DFT results

When Ba4Hf3RuO12 [P4/mmm] is calculated with GGA-PBEsol, the net magnetic moment is 0.07 μB/atom.
When GeTiO3 [P4mm, no. 99] is calculated with LDA, the calculated band gap is 1.63 eV.
When Hg2Cd2S2TeSe [Cm, no. 8] (Cm order) is calculated with Stillinger-Weber (force field), the shear modulus (Hill average) is 24.42 GPa, the Young's modulus (Hill average) is 63.78 GPa, the highest zone-centre vibration of the computed cell is 355.5 cm⁻¹, the energy relative to the R3m order is -19.48 meV/atom, the Poisson's ratio (Hill average) is 0.306 and the longitudinal speed of sound in a polycrystal is 3.605 km/s.
When Pd3Au3In2 [Pmmm, no. 47] is calculated with GGA-PBEsol, the shear modulus (Hill average) is 37.16 GPa, the Young's modulus (Hill average) is 103.5 GPa, the Poisson's ratio (Hill average) is 0.393, the longitudinal speed of sound in a polycrystal is 3.848 km/s, the transverse speed of sound in a polycrystal is 1.616 km/s and the elastic Debye temperature is 213.2 K.
We ran r²SCAN on GaAl2P3 [P3m1, no. 156] (+0.8% uniaxial strain along [0001]) (remark: without LO-TO splitting) and found that its highest zone-center phonon frequency is 448 cm-1.
We ran r²SCAN on CaMgGa4 [P6/mmm] and found that its volume is 19.8 Å³/atom.
We ran r²SCAN on La2Co2SiGeP2 [P21/m] (spins ferromagnetic) and found that its net magnetic moment is 0.15 μB/atom.
We ran PET-OMAD-S+D3(BJ) (machine-learned potential) on In2GaP3 [P-4m2] and found that its formation energy is -0.21 eV/atom.
We ran rSCAN on Sc3O [P6_322, no. 182] (+1.5% biaxial strain in the (0001) plane) and found that its density of states within about 0.2 eV of the Fermi level is 1.256 states/eV per atom.
When CaTiP2O8 [C2/m, no. 12] (+3.6% biaxial strain in the (100) plane) is calculated with mTASK, the onset of strong absorption (10 per μm) is 4.072 eV, the reflectance at 589 nm is 7.711 %, the refractive index at 589 nm is 1.769, the extinction coefficient at 589 nm is 0.000, the refractive index at 193 nm is 1.566 and the extinction coefficient at 193 nm is 0.539.
We ran optB88-vdW+SOC on GaPdMn2N [P4/mmm, no. 123] (on the lattice of FePdMn2N) and found that its density of states within about 0.2 eV of the Fermi level is 0.725 states/eV per atom, its largest spin moment on one atom is 2.775 μB and its largest orbital moment on one atom, in size is 0.018 μB.
When NiIr2Si2 [P-3m1] is calculated with optB88-vdW, the density of states within about 0.2 eV of the Fermi level is 0.571 states/eV per atom.
As measured, unstrained Nb2O5 (B, C2/c) has a refractive index of 2.64 (at 632.8 nm). We ran HSE06+BSE on R-Nb2O5 [C2/m] (+2.4% uniaxial strain along [001]) and found that its binding energy of the lowest direct exciton is 1.172 eV, its energy of the lowest bright exciton is 3.749 eV and its refractive index at 589 nm with excitons is 2.195.
We ran PBEsol+D3 on CO2-III [Cmce] and found that its calculated band gap is 6.56 eV.
When BaGa4O7 [Pmn21] (-1% biaxial strain in the (001) plane) is calculated with r²SCAN, the volume is 14.1 Å³/atom.
We ran HSE on NaCaSb [F-43m, no. 216] and found that its formation energy is -0.87 eV/atom.
We ran EAM (force field) on TaMo15 [Pm-3m, no. 221] (+1.5% biaxial strain in the (001) plane) and found that its energy relative to the unstrained cell is 10.45 meV/atom and its mean in-plane stress, positive in tension is 6.977 GPa.
When C5H8Se3 [C2/c, no. 15] is calculated with optB88-vdW, the hole mass (harmonic mean over directions) is 2.220 m_e.
Experiment gives CdSe (P63mc) a hole mass of 0.6 m_e. When CdSe [R-3m] is calculated with LAK, the hole mass (harmonic mean over directions) is 0.659 m_e.
When V10MnCuSi4 [I-42m] is calculated with BEEF-vdW, the density of states within about 0.4 eV of the Fermi level is 0.790 states/eV per atom.
We ran LDA on a 2D form of Sn2SeTe (+2.4% biaxial strain in its plane) and found that its energy relative to the unstrained cell is 10.02 meV/atom and its mean in-plane stress, positive in tension is 2.882 N/m.
In experiments on unstrained Pt3Ag (Pm-3m), the volume is 14.83 Å³/atom (diffraction). When L12 Pt3Ag [Pm-3m, no. 221] (+1% uniaxial strain along [110]) is calculated with EAM (force field), the volume is 15.1 Å³/atom.
We ran r2SCANh on AgZnGaS3 [Cm] (-1% biaxial strain in the (001) plane) and found that its calculated band gap is 1.89 eV.
We ran GGA-PBEsol on Co3Ga [Pm-3m] (+2% biaxial strain in the (001) plane) and found that its volume is 11.1 Å³/atom.